First-principles data

formula & space group & case & theory & remark & calculated band gap [eV] & measured \\
\hline
TiMoPt6 & P4/mmm & - & BLYP & - & 0.00 & - \\
Ag2CdSiSe2Te2 & C2 & - & PBEsol0 & - & 1.91 & - \\
ScO2 & P-1 & +2% uniaxial strain parallel to [001] & HSE06 & - & 0.00 & - \\
Cs2KLaCl6 & Fm-3m & - & HSE06 & - & 6.37 & - \\
Mg2Ge & Pnma & - & HSEsol & - & 0.00 & Mg2Ge (antifluorite, Fm-3m): band gap 0.54 eV (298 K, indirect) \\
SnGe5C2 & R3m & - & PBEsol & - & 0.00 & - \\
Cs4KH5 & R-3m & - & LDA & - & 2.01 & - \\
Li2Be2PBi & P4mm & - & HSEsol & - & 0.85 & - \\
MgC2 & C2/m & - & HSE06 & - & 3.45 & - \\
SrGaAlTe4 & P4/nbm & - & HSE06 & - & 1.43 & - \\
Mg5Pd & P4/mmm & - & r2SCAN & - & 0.00 & - \\
MnFeB2 & Amm2 & +4.5% biaxial strain in the (001) plane, other dimensions held & PBEsol & - & 0.00 & - \\
CdSiPBi & I212121 & +1.2% uniaxial strain parallel to [010] & HSE06 & - & 0.30 & - \\
ordered Ge0.875Si0.125 & P-43m & - & HSEsol & - & 0.78 & - \\
Ag2Al & C2/c & at the lattice parameters of Ag2In & HISS & - & 0.00 & - \\
La2Ir & P-3m1 & - & r2SCAN & - & 0.00 & - \\
bct Si & I4/mmm & -0.75% uniaxial strain along [001] & r2SCAN & - & 0.39 & unstrained Si (diamond, Fd-3m): band gap 1.11 eV (298 K) \\
1T-HfSe2 & P-3m1 & at 6 GPa & r²SCAN+D3(BJ) & doubtful: two programs disagree under rev-vdW-DF2 & 0.14 & HfSe2 (P-3m1) at ambient pressure: band gap 1.24 eV (300 K, transmittance and thermoreflectance) \\
Zr4AlC2As & P-6m2 & at the lattice parameters of Zr4SnC2As & HSE03 & - & 0.00 & - \\
Zn4InGaO7 & P63/mmc & +3% uniaxial strain parallel to [1-100] & r2SCAN & - & 1.48 & Zn4InGaO7 (amorphous): optical gap 2.85 eV (298 K, nominal target composition, film Zn content differs, Tauc plot) \\
CuZnGe & F-43m & - & PBEsol & - & 0.00 & - \\
LaAlBr6 & Fm-3m & - & GW (G0W0@HSE06) & - & 5.26 & - \\
MgYAu2Cd2 & P-3m1 & under biaxial strain of +1.5% in the (0001) plane, other dimensions fixed & LDA+SOC & - & 0.00 & - \\
In2AlN3 & P3m1 & [0001] axis strained by -1.5%, remaining dimensions unchanged & PBEsol & - & 0.38 & - \\
YInTe2 & R-3m & - & WC & - & 0.00 & - \\
MoAl4 & I4/m & - & HSE06 & - & 0.00 & - \\
ordered SnSi1.5Ge0.5C2 & I-4m2 & - & HSE06 & - & 0.00 & - \\
Mg2Zn3O5 & Cm & - & GW (G0W0@HSE06) & - & 4.09 & Zn0.6Mg0.4O (alloy, wurtzite, P63mc): optical gap 4.35 eV (film, 298 K, approximate, excitonic absorption edge, barrier layers, optical transmittance) \\
ordered GaSe0.75S0.25 & P63mc & (0001) in-plane biaxial strain of +1.2% & revTPSS & - & 1.02 & - \\
AgIn2Sb & Cm & - & HSE06 & - & 0.00 & - \\
ordered CsLiS0.5Se0.5 & P4mm & - & CAM-B3LYP & - & 6.17 & - \\
ordered Cs0.5Na0.5CdAs & P-3m1 & - & HSE06 & - & 0.64 & - \\